Computed values

## tetragonal Ti2ZnSn (P4/mmm, No. 123)
DFT-r2SCAN results
density: 6.749 g/cc
average nearest-neighbor distance: 2.800 Å
lattice parameter along the a axis: 2.934 Å
unit-cell parameter c: 8.000 Å
avg. NN distance at the Sn site (12 neighbors): 2.987 Å

## trigonal Nb2SeS3 (P-3m1, No. 164)
rev-vdW-DF2 results
remark: doubtful: it includes the strain energy of another functional's geometry
heat of formation: -1.10 eV atom⁻¹

## orthorhombic BaSbAs (Amm2, No. 38), at 3 GPa
DFT (LDA) results
remark: doubtful
average DOS within approximately ±0.2 eV of the Fermi level: 0.321 states/eV per atom

## monoclinic Li2CaBr4 (C2/m, No. 12)
DFT-r2SCAN results
hole effective mass (harmonic mean over directions): 1.143 m_e

## tetragonal Zr2SiAsTe2 (P-4m2, No. 115), on the lattice of Zr2GeAsTe2
HSE06+D3(BJ) results
calculated E_gap: 0.00 eV

## trigonal AlB7N8 (P3m1, No. 156), +1% biaxial strain in the (0001) plane, other dimensions held
HSE06+BSE results
EB of the lowest-lying direct exciton: 0.820 eV
first bright exciton energy EX: 5.467 eV
refractive index at 589 nm including excitonic effects: 2.155

## InGaAl2P4 (P3m1)
DFT-r2SCAN results
calculated minimum vertical band gap: 1.533 eV

## tetragonal In2Ga2SbAs3 (P4mm, No. 99)
r²SCAN+SOC results
mean atomic volume: 23.0 Å³/atom

## tetragonal CuAu2Zn (I-4m2, No. 119)
MACE-MPA-0 (machine-learned potential) results
lowest zone-center optical phonon frequency (negative if imaginary): 71.45 cm⁻¹

## monoclinic In2Sb2TeS3Se2 (Pm, No. 6)
HSE06+D3(BJ) results
mean atomic volume: 26.0 Å³/atom

## tetragonal CsNaCdS2 (I-4m2, No. 119)
TPSS results
calculated minimum vertical band gap: 1.863 eV

## trigonal PbSiTe3 (P-31m, No. 162)
rVV10 results
bulk elastic modulus: 28 GPa

## trigonal InGaAsBi (P3m1, No. 156), on the lattice of InGaPBi
HSE12s results
remark: without LO-TO splitting
highest Γ-point phonon frequency: 256 cm⁻¹

## hexagonal BaMgOPo (P63mc, No. 186), +3% biaxial strain in the (0001) plane
DFT-PBEsol results
lowest zone-center optical phonon frequency (negative if imaginary): 37.90 cm⁻¹

## tetragonal Ni2B (I4/mcm, No. 140), -1% biaxial strain in the (001) plane
DFT-HSE06 results
average DOS within approximately ±0.2 eV of the Fermi level: 0.359 states/eV per atom
strain energy per atom: 2.625 meV atom⁻¹
average of the two in-plane principal stresses (tension taken as positive): -5.284 GPa

## tetragonal Hg5Zn2Se7 (I-4m2, No. 119)
DFT-HSE06 results
calculated E_gap: 0.36 eV

## rhombohedral RbBrF6 (R-3m, No. 166)
DFT-PBEsol results
remark: without LO-TO splitting
highest Γ-point phonon frequency: 556 cm⁻¹
lab value: RbBrF6 (R-3): highest zone-centre phonon = 564 cm⁻¹ (powder, Raman spectroscopy at room temperature)

## tetragonal Zr3Si (I4/mmm, No. 139)
vdW-DF-cx results
heat of formation: -0.36 eV atom⁻¹
lab value: Zr3Si (P42/n): formation enthalpy = -52 kcal/mol (single crystal, 298.15 K)

## cubic AgPtAs (F-43m, No. 216)
HSE03+SOC results
remark: without LO-TO splitting
highest Γ-point phonon frequency: 168 cm⁻¹

## monoclinic Cs3KAg2P2 (Pm, No. 6)
DFT-PBEsol results
hole effective mass (harmonic mean over directions): 1.621 m_e
Voigt–Reuss–Hill shear modulus: 8.06 GPa
E_VRH: 21.39 GPa
polycrystalline Poisson's ratio ν (Hill average): 0.327
polycrystalline longitudinal sound velocity: 2.596 km s⁻¹

## monoclinic NiW3B4 (Cm, No. 8), +5.4% shear strain between [100] and [010]
MACE-MPA-0 (machine-learned potential) results
strain energy per atom: 13.52 meV atom⁻¹
shear stress: 8.094 GPa

## monoclinic KMgCuS2 (P2/c, No. 13), at 3 GPa
DFT-r2SCAN results
lattice parameter along the a axis: 7.243 Å
length of lattice vector b: 5.390 Å
unit-cell parameter c: 5.951 Å
density: 2.999 g/cc
average nearest-neighbor distance: 2.404 Å
minimum distance from Mg to its nearest neighbors: 2.441 Å

## cubic Nb (Fd-3m, No. 227)
PET-OMAD-S (machine-learned potential) results
elastic-constant Debye temperature TD: 221.3 K
lab value: Nb (Im-3m): Debye temperature = 277 K (calorimetric, low-temperature specific heat)

## rhombohedral In3Al2P2Bi3 (R3m, No. 160), on the lattice of In3Al2P2Sb3
HISS results
average DOS within approximately ±0.2 eV of the Fermi level: 0.029 states/eV per atom